Calculated properties

N1 Ru1 Ta1 (P4/nmm, tetragonal) by DFT-PBEsol (remark: without LO-TO splitting) → highest optical phonon frequency at Γ 583 cm-1
BN (P-6m2), +3% biaxial strain in the (0001) plane by PBE0@PBE → calculated bandgap energy 6.19 eV; vs experimental value: unstrained BN (P-6m2): optical gap 6.04 eV (deep-UV cryogenic micro-photoluminescence of the exciton)
wurtzite SiC by HSE06@PBE → calculated min. direct gap 5.071 eV; vs experimental value: SiC (cubic, F-43m): smallest direct gap 6.0 eV (300 K)
rock-salt MgS (Fm-3m), at 15 GPa by DFT-PBE → C44 62.38 GPa, Poisson's ratio (Voigt–Reuss–Hill average) 0.256, polycrystalline longitudinal sound velocity 8.741 km s⁻¹, transverse sound velocity v_t of the polycrystalline aggregate 5.007 km s⁻¹, Debye temperature derived from elastic moduli 665.9 K
rock-salt PbTe (Fm-3m) by DFT-PBEsol → Debye temperature derived from elastic moduli 186.1 K; vs experimental value: Debye temperature 135.2 K (rocksalt, overall value, powder X-ray diffraction)
Ag3Ir (Pm-3m) by DFT-PBEsol → DOS within ~0.4 eV of E_F 0.764 states/eV per atom, highest Γ-point phonon frequency of the simulation cell 196.5 cm-1, mixing enthalpy (reference states: Ir and Ag, both in space group Fm-3m) 414.3 meV/atom
Ga3P2As (P3m1) by DFT-PBEsol → ρ_calc 4.580 g/cm3, mean nearest-neighbour distance 2.367 angstrom, lattice constant a 3.896 angstrom, c-axis lattice parameter 9.544 angstrom, mean bond length between the Ga site and its 4 nearest neighbours 2.386 angstrom
Pb1 Se4 Sr3 (Pm-3m, cubic) by HSE06@PBE → calculated bandgap energy 1.74 eV
α-Li2O, (001) plane strained biaxially by -3% by rigid-ion Morse (force field) → cell volume per atom 8.0 Å3/atom; vs experimental value: unstrained Li2O (Fm-3m): volume 8.26 Å³/atom (diffraction)
cubic ZrN by DFT-PBEsol → λ 0.692, electronic mean free path at T = 300 K 6.076 nm; vs experimental value: electron–phonon coupling constant 0.627 (by McMillan's formula from the critical temperature)
FeAs2 (Pnnm), at 10 GPa by hybrid DFT (HSE06) → calculated bandgap energy 1.27 eV; vs experimental value: FeAs2 (marcasite/loellingite type, Pnnm) at ambient pressure: band gap 0.2 eV (300 to 550 K, thermal gap, from slope Eg/2kT, resistivity vs temperature)
Cd1 Hg3 S4 (Cm, monoclinic) by PET-OMAD-S (machine-learned potential) → formation energy from the elements -0.30 eV/atom
Al1 Co1 Rh1 Ti1 (P4mm, tetragonal) by LDA (VWN) → calculated bandgap energy 0.00 eV
L11 PtCu (R-3m, rhombohedral) by DFT-PBEsol → lowest zone-centre optic mode frequency (negative when imaginary) 116.4 cm-1, phonon-limited in-plane resistivity ρ_ab at 300 K 2.710 μΩ·cm, phonon contribution to the c-axis resistivity at 300 K 4.879 μΩ·cm, λ 0.143, electronic mean free path at T = 300 K 28.50 nm
Cu1 Pd1 Sb1 Sn1 (P3m1, trigonal), at the lattice parameters of PdAuSnSb by DFT (r2SCAN) → product of resistivity and electron mean free path in the ab plane 9.966 10⁻¹⁶ Ω m², out-of-plane (c-axis) ρλ product 15.01 10⁻¹⁶ Ω m²
Al1 Ga1 P1 Sb1 (Pmm2, orthorhombic), ε_[010] = -3.6%, uniaxial by PET-OMat-S (machine-learned potential) → strain-induced change in total energy 10.59 meV/atom, stress along the uniaxial loading direction (positive for tension) -3.699 GPa